Calculations on a (11$\bar{2}$0) slab of In$_{2}$GaAlN$_{4}$ (R3m, no. 160) with r2SCAN+rVV10 yield a surface energy of 1.6 J m-2.

Calculations on ScMoGe (Pnma, no. 62) with r2SCAN meta-GGA yield an E$_{form}$ of -0.6 eV atom⁻¹.

Calculations on NbMoO$_{4}$ (Pbcn, no. 60) with r2SCAN meta-GGA yield an E$_{form}$ of -2.5 eV atom⁻¹.

Calculations on Li2MoO4 (Fd-3m) with r2SCAN+U+rVV10 yield a D$_{calc}$ of 3.94 g/cm³ and an E$_{hull}$ (compound itself excluded from the hull) of -46 meV atom⁻¹. In the lab, Li2MoO4 (R-3) shows a density of 3.03 g/cm³ (single crystal).

With r2SCANh, we obtain for Ru$_{2}$HfSi (Fm$\bar{3}$m, no. 225) a mean atomic volume of 14 Å3/atom.

With r2SCAN0, we obtain for CsAg7Bi8F32 (P4/mmm) a net magnetic moment μ of 0.0 μ_B/atom.

With the study of adsorption in HSE06 (starting from r2SCAN's structures), we obtain for the (01-12) surface of BaMnO2 (P3121) (slab: large) an E$_{ads}$ of CO (HSE06) of -0.15 eV.

With the study of doping limits (r2SCAN+rVV10, against HSE06's band edges), we obtain for alpha-SnO (P4/nmm, no. 129) an n-type Fermi-level limit below E$_{C}$ of -0.64 eV and a VBM-referenced Fermi energy at the hole-doping limit of -0.62 eV.

Calculations on BeTe (Pnma) with HSE06+D3 yield a theoretical band-gap energy of 2.6 eV. In the lab, BeTe (zinc blende, F-43m) shows a band gap of 2.8 eV (300 K, indirect, optical reflection).

Calculations on a (0001) slab of Al$_{2}$O$_{3}$ (P6$_{3}$/mmc, no. 194) with r2SCAN meta-GGA yield a surface energy of 1.8 J m-2. When Al2O3 (phase not stated) is measured, the mean surface energy is 0.905 J/m² (face).

Calculations on Sc$_{2}$ZnSbI (R$\bar{3}$m, no. 166) with r2SCAN meta-GGA yield a net magnetic moment μ of 0.0 μ_B/atom.

Calculations on Pr$_{6}$Dy$_{9}$H$_{4}$O$_{15}$F$_{11}$ (Cm, no. 8) with r2SCAN meta-GGA yield a modulus of rigidity of 65 GPa and a Young's modulus E of 169 GPa.

Calculations on a (11$\bar{2}$1) slab of Co$_{3}$Be$_{2}$Al (P$\bar{3}$m1, no. 164) (non-spin-polarized) with r2SCAN meta-GGA yield an E$_{vac}$ − E$_{F}$ of 4.5 eV.

Calculations on Co$_{4}$Cr$_{5}$O$_{19}$ (P$\bar{1}$, no. 2) with r2SCAN+U+rVV10 yield a modulus of rigidity of 5 GPa and a Young's modulus E of 12 GPa.

Calculations on U$_{2}$BiSe (R$\bar{3}$m, no. 166) with r2SCAN meta-GGA yield a bulk modulus of 60 GPa.

With r2SCAN meta-GGA, we obtain for RuPtGa$_{2}$ (Fm$\bar{3}$m, no. 225) a mean atomic volume of 14 Å3/atom.

Calculations on Ag$_{i}$ in Li$_{3}$Cd$_{28}$VSe$_{32}$ (P$\bar{4}$2m, no. 111) with r2SCAN meta-GGA yield a binding energy of a single interstitial Ag atom of 0.11 eV, a volume change on inserting one Ag atom of 13.9 Å3 and a change in the cell's net magnetic moment due to a single silver interstitial of 1 Bohr magnetons.

With r2SCAN meta-GGA, we obtain for Ca2LaMg2Si2O8(AsO4) (I41/acd) a mean atomic volume of 12 Å3/atom.

Calculations on CrHf$_{2}$N$_{4}$ (Fd$\bar{3}$m, no. 227) with r2SCAN meta-GGA yield a modulus of rigidity of 124 GPa and a Young's modulus E of 315 GPa.

With r2SCAN+rVV10, we obtain for ordered Ba$_{0.75}$Ca$_{0.25}$S (Cmmm, no. 65) an E$_{form}$ of -2.4 eV atom⁻¹.

Calculations on 4H-GaAs (P6$_{3}$mc, no. 186) with DFT-LDA yield a mean atomic volume of 22 Å3/atom. In the lab, GaAs (F-43m) shows a volume of 22.59 Å³/atom (diffraction).

With r2SCAN+U+rVV10, we obtain for Ni$_{6}$Mo$_{2}$As$_{2}$O$_{17}$ (R32, no. 155) an E$_{form}$ of -1.5 eV atom⁻¹.

With r2SCAN meta-GGA, we obtain for CaPd$_{4}$Al (Cmmm, no. 65) a bulk modulus of 122 GPa.

With r2SCAN meta-GGA, we obtain for Sc$_{3}$Zr$_{3}$Ni$_{2}$ (Cm, no. 8) a D$_{calc}$ of 5.38 g/cm³, an E$_{hull}$ (compound itself excluded from the hull) of 61 meV atom⁻¹, a cohesive energy of 5.02 eV atom⁻¹ and a N(E$_{F}$) of 0.96 per eV per atom.